Formula; Symmetry; Method; Remark; ΔH_f [eV per atom]; expt.
AsB5P3Sb; R3m; OFR2; doubtful: it includes the strain energy of another functional's geometry; -0.13; -
HfPd; P4/nmm; r²SCAN+SOC; -; -0.64; HfPd (Cmcm): formation enthalpy = -134.8 kJ/mol, or -0.6986 eV/atom (high-temperature mixing calorimetry at 1400 K)
TeSe3O8; Pm; r²SCAN+D3(BJ); -; -0.81; -
Ru6TaW; P4/mmm; r²SCAN; -; -0.11; -